Calculated properties

- cubic NaSrAs (sodium strontium arsenide) (F-43m, cubic): DD-PBE0 computed minimum direct band gap 2.239 eV
- BaTeSe2 (P4mm), -2% biaxial strain in the (001) plane: HSE06 (remark: doubtful: the k-mesh, or the interpolation on it, may be too coarse) average DOS within approximately ±0.2 eV of the Fermi level 0.137 states/eV per atom
- Cd3SbBr2Cl (Pm): r2SCAN mh* (harmonic average over directions) 0.252 m_0, highest Γ-point phonon frequency of the simulation cell 234.3 1/cm, mixing energy relative to Cd3SbBr3 and Cd3SbCl3 in the Pm structure 1.182 meV/atom
- stannite-type Cu2CdSnTe4: PBE0 computed minimum direct band gap 1.244 eV
- orthorhombic PSF3 (Pmn21, orthorhombic), at a pressure of 1 GPa: HSE06+BSE Eb (lowest direct exciton) 2.294 eV, spectral position of the lowest-energy bright exciton 4.022 eV, 589 nm refractive index with excitonic contributions included 1.637
- AgInSnS4 (I-4): DD-r2SCANH computed band-gap energy 2.63 eV
- monoclinic Zr4Fe2Pd2Bi3Sb (C2, monoclinic): PBEsol lowest zone-centre optic mode frequency (negative when imaginary) 77.64 1/cm
- zinc-blende GaN (F-43m), -1.2% biaxial strain in the (110) plane: PBEsol+D3(BJ) volume 11.0 Å^3/atom [lab value: unstrained GaN (P63mc): volume = 11.52 Å³/atom (diffraction)]
- monoclinic InAlBP3 (Cm, monoclinic): r2SCAN (remark: doubtful) electron band mass 0.35 m_0
- cubic Ti-Ru-Co-Ga compound TiRuCoGa (F-43m, cubic), at a pressure of 2 GPa: LDA volume 12.4 Å^3/atom
- monoclinic NaCu2PSeS3 (Cm, monoclinic): PBEsol volume 19.2 Å^3/atom
- tetragonal CsKNaLuF6 (I-4, tetragonal): PBEsol (remark: doubtful) mh* (harmonic average over directions) 8.961 m_0
- hexagonal La-Pt-Zn compound LaPtZn (P63/mmc, hexagonal): r2SCAN heat of formation -0.96 eV per atom
- tetragonal Ba2MnZn2P2O2 (I4/mmm, tetragonal): r2SCAN magnetization M 0.54 μ_B/atom
- zinc-blende MgSe (F-43m): r2SCAN κl,avg (300 K) 27.41 W m-1 K-1, isotropic average of the lattice thermal conductivity tensor at 300 K in the absence of isotopic disorder 30.43 W m-1 K-1
- Ga2PSb (R3m): revTPSS average DOS within approximately ±0.2 eV of the Fermi level 0.031 states/eV per atom
- SrO2 (Cmcm), +2% biaxial strain in the (001) plane: HSE06 computed band-gap energy 4.30 eV
- monoclinic CaNb2O6 (calcium niobium oxide) (C2/m, monoclinic), (001) biaxial strain, ε∥ = +1%, ε⊥ = 0: PBEsol total (electronic + ionic) dielectric constant 17.3 [lab value: unstrained CaNb2O6 (Pbcn): static permittivity = 22.8 (298 K, component 11, at 5-500 kHz)]
- tetragonal Rh-Cd compound Rh5Cd (P4/mmm, tetragonal): r2SCAN heat of formation 0.01 eV per atom
- NiAu4Ag (P4/mmm), +4.5% shear strain between [100] and [001]: PBEsol (remark: without LO-TO splitting) ω_max(Γ) 225 1/cm
- 4H-SiC: HSE06 computed minimum direct band gap 4.407 eV [lab value: SiC (3C, F-43m): smallest direct gap = 6.0 eV (298 K)]
- rhombohedral KAgF2 (potassium silver fluoride) (R-3m, rhombohedral): PBEsol heat of formation -1.80 eV per atom
- orthorhombic LuSi (lutetium silicide) (Cmcm, orthorhombic): HISS volume 19.9 Å^3/atom
- SnSi6C (Pm), -2.25% biaxial strain in the (100) plane, other dimensions held: r2SCAN mean nearest-neighbour (NN) spacing 2.136 angstrom, shortest Sn–X distance (X in the first shell) 2.525 angstrom, first-shell Sn bond distance (max.) 2.565 angstrom